Computed values

## galena (PbS) (space group Fm-3m)
r2SCAN with spin-orbit coupling results
band gap with spin-orbit coupling in r2SCAN: 0.13 eV
experimental value: band gap = 0.4 eV (galena)

## sodium beryllium nitride NaBeN (space group Cmce), start: r²SCAN
G0W0@r2SCAN results
least direct gap by G0W0 from r2SCAN: 3.24 eV
excess of the least direct gap over the band gap by G0W0 from r2SCAN: 0.10 eV

## Al$_{2}$C$_{3}$N$_{6}$ (space group C2/m)
PBE results
density: 2.40 g/cm³
energy above competing phases: 135 meV/atom
cohesive energy: 6.01 eV/atom

## TaCo$_{2}$Ir intermetallic (space group P4/mmm)
r2SCAN with spin-orbit coupling in second variation results
orbital moment of the most magnetic atom in r2SCAN: 0.035 μB

## lanthanum cobalt germanide LaCo$_{2}$Ge$_{2}$ (space group I4/mmm)
r2SCAN results
density: 7.70 g/cm³
energy above competing phases: -12 meV/atom
cohesive energy: 4.77 eV/atom
states at Fermi level: 0.64 per eV per atom

## HfS$_{2}$Se$_{4}$Zr$_{2}$ (space group P-3m1)
HSE06 results
calculated band gap: 0.88 eV

## KBe2(BO3)F2 (space group R-3c)
r2SCAN+rVV10 results
density: 2.54 g/cm³
energy above competing phases: -22 meV/atom
cohesive energy: 5.89 eV/atom
experimental value: KBe2(BO3)F2 (R32): density = 2.4 g/cm³ (single crystal)

## cadmium pyrosulfate (CdS$_{2}$O$_{7}$) (space group P2$_{1}$2$_{1}$2$_{1}$), start: r²SCAN
GW (G0W0@r2SCAN) results
calculated band gap: 7.86 eV

## alpha-Al2O3 (space group R-3c)
r2SCAN, quasi-harmonic to first order results
mean linear thermal expansion at 300 K by r2SCAN: 5.6 10⁻⁶/K
mean linear thermal expansion from 300 to 1000 K by r2SCAN: 7.7 10⁻⁶/K
mean Grüneisen parameter at 300 K by r2SCAN: 1.36
thermal pressure coefficient at 300 K by r2SCAN: 4.18 MPa/K
experimental value: linear thermal expansion coefficient = 8.3 10⁻⁶/K (α, 298 to 1273 K), Grüneisen parameter = 1.264 (α-Al2O3, 300 K)

## LiI (space group P63/mmc)
r2SCAN+rVV10 results
energy of formation: -1.24 eV/atom
experimental value: LiI (Fm-3m): formation enthalpy = -64.8 kcal/mol (single crystal, 298 K)

## LaMgZn$_{2}$ intermetallic (space group Fm-3m)
r2SCAN results
calculated band gap: 0.00 eV
experimental value: LaMgZn2 (phase not stated): band gap = 0 eV (a metal, no gap)

## sodium niobium oxide Na$_{3}$Nb$_{2}$O$_{4}$ (space group R-3m)
r2SCAN results
energy of formation: -2.13 eV/atom

## KLi2NbO4 (space group I-42m)
an optimally tuned hybrid with spin-orbit coupling results
calculated band gap: 7.75 eV

## rock salt strontium monoselenide
HSEsol results
volume: 29.9 Å³/atom
experimental value: volume = 30.23 Å³/atom (diffraction)

## Cs3InSn4 (space group Pmn21)
HSE06 results
calculated band gap: 1.13 eV

## lithium protactinium selenide Li$_{3}$PaSe$_{4}$ (space group I-43m)
r2SCAN+rVV10 results
density: 5.40 g/cm³
cohesive energy: 4.30 eV/atom

## I$_{2}$MgO$_{2}$Sr$_{2}$ (space group I4/mmm)
HSEsol results
volume: 23.3 Å³/atom

## Ta$_{2}$Rh$_{5}$Sn intermetallic (space group P4/mmm)
PBE results
volume: 15.6 Å³/atom

## Br$_{7}$GaGe$_{2}$ (space group P-1)
r2SCAN+D4 results
net moment: 0.00 μB/atom

## magnesium chromium oxide MgCrO$_{3}$ (space group P-1)
r2SCAN+U results
energy of formation: -2.44 eV/atom

## O$_{6}$SbScSr$_{2}$ (space group P2$_{1}$/c)
r2SCAN+rVV10 results
energy of formation: -3.04 eV/atom

## Ni2CdB2 (space group Cmmm)
r2SCAN results
calculated band gap: 0.00 eV

## manganese nickel copper antimonide Mn$_{4}$Ni$_{3}$CuSb$_{4}$ (space group P-43m)
r2SCAN results
volume: 17.4 Å³/atom

## KMnRhS3 (space group R3m)
r2SCAN results
net moment: 0.00 μB/atom

## Ag5Fe3In2S10 (space group Pmm2)
r2SCAN results
volume: 22.2 Å³/atom

## manganese palladium iodide MnPdI (space group R3m)
r2SCAN+rVV10 results
volume: 21.8 Å³/atom

## AlN$_{4}$NaSi$_{2}$ (space group Pc)
r2SCAN results
volume: 10.4 Å³/atom

## lithium manganese zinc phosphide Li$_{3}$Mn$_{2}$ZnP$_{3}$ (space group Imm2)
r2SCAN+rVV10 results
volume: 16.0 Å³/atom

## sodium bismuth disulfide (NaBiS$_{2}$) (space group I4$_{1}$/amd)
r2SCAN results
density: 5.26 g/cm³
energy above competing phases: 24 meV/atom
cohesive energy: 3.17 eV/atom

## cadmium chromium oxide Cd$_{3}$Cr$_{2}$O$_{6}$ (space group C2/m)
r2SCAN+U results
energy of formation: -1.66 eV/atom

## strontium iron antimonide Sr$_{2}$FeSb$_{4}$ (space group C2)
r2SCAN results
net moment: 0.00 μB/atom

## yttrium zirconium oxide Y$_{2}$ZrO$_{5}$ (space group C2/m)
r2SCAN results
net moment: 0.00 μB/atom